## RuIrF₆ in R3̄, no. 148
r2SCAN results
highest phonon frequency: 599 cm-1
highest longitudinal phonon frequency at gamma: 599 cm-1
mean phonon frequency: 318 cm-1
Debye temperature of the mean phonon frequency: 611 K
widest phonon gap: 33 cm-1
zero point energy: 59.2 meV/atom

## pyrochlore samarium zirconate
r2SCAN results
highest phonon frequency: 774 cm-1
mean phonon frequency: 320 cm-1
Debye temperature of the mean phonon frequency: 614 K
widest phonon gap: 85 cm-1
zero point energy: 59.6 meV/atom
isochoric specific heat at 298 K: 0.368 J/(g K)
lab value: Debye temperature 513.3 K (from elastic constants, ultrasonic pulse-echo)

## Mg₆ZnMnO₈ in P4/mmm, no. 123
r²SCAN+U results
highest phonon frequency: 657 cm-1
highest longitudinal phonon frequency at gamma: 652 cm-1
mean phonon frequency: 361 cm-1
Debye temperature of the mean phonon frequency: 692 K
widest phonon gap: 0 cm-1
zero point energy: 67.1 meV/atom

## τ-manganese aluminum in P4/mmm, no. 123
r2SCAN results
highest phonon frequency: 362 cm-1
mean phonon frequency: 241 cm-1
Debye temperature of the mean phonon frequency: 462 K
widest phonon gap: 0 cm-1
zero point energy: 44.8 meV/atom
isochoric specific heat at 298 K: 0.541 J/(g K)